K4NaNBr2 [No. 166] by r2SCAN -> density of states within about 0.2 eV of the Fermi level 0.480 states/eV per atom
ordered Sn0.125Ge0.875 [No. 146] by PET-OMat-S (machine-learned potential) -> volume 23 Å³ per atom
In4AlSb5 [R3m] by TASK -> hole mass (harmonic mean over directions) 0.103 m_e
Cu4FeS4 [No. 121], ε_[001] = +3%, uniaxial by r2SCAN (remark: without LO-TO splitting) -> highest zone-center phonon 362 cm⁻¹
discandium trisulfide [No. 12] by r2SCAN -> lowest optical phonon at the zone centre (negative if imaginary) 83.35 cm⁻¹, mean electronic relative permittivity 7.153, long-wavelength refractive index (mean over directions) 2.675
BiAg5F8 [No. 12] by PBEsol -> mean distance from the Bi site to its 6 nearest neighbours 2.259 Å
ordered Nb0.5Ta0.5C [No. 166] by r²SCAN+SOC -> density of states within about 0.2 eV of the Fermi level 0.330 states/eV per atom, mean Fermi velocity 7.631 10⁵ m/s
LiBiOSe [P4/nmm] by HSE06 -> calculated band gap 1.9 eV
ZrYBa2O6 [No. 12], +2.4% biaxial strain parallel to (001), zero out-of-plane strain by optB86b-vdW -> density of states within about 0.2 eV of the Fermi level 0.993 states/eV per atom
alpha-trisilicon tetranitride by GAM (remark: doubtful: it includes the strain energy of another functional's geometry) -> formation energy -0.9 eV per atom; vs experimental value: formation enthalpy -828.7 kJ/mol (powder, 298.15 K, fluorine combustion calorimetry)
Pd3Ta [No. 139], cell parameters taken from TaNi3 by PBEsol -> resistivity from phonons at 300 K (in the basal plane) 4.514 μΩ cm, resistivity from phonons at 300 K (along c) 5.996 μΩ cm, electron-phonon coupling constant λ 0.130, electrons' mean free path at 300 K 28.16 nm
InCu [No. 194], ε_[1-100] = -1.5%, uniaxial by MACE-MPA-0 (machine-learned potential) (remark: without LO-TO splitting) -> highest zone-center phonon 205 cm⁻¹
CoYLa [No. 71], at 6 GPa by PBEsol -> volume 22 Å³ per atom
InGeS3 [No. 162] by r²SCAN+D3(BJ) -> density 4.140 g/cm³, mean distance to the nearest neighbour 2.313 Å, lattice constant a 6.345 Å, lattice constant c 6.527 Å, mean distance from the S site to its first shell of neighbours 2.237 Å
SrO4I2 [No. 68] by rVV10 -> volume 19 Å³ per atom
Ga5InSb6 [No. 146], -1% (0001) biaxial strain by PBEsol -> calculated band gap 0.0 eV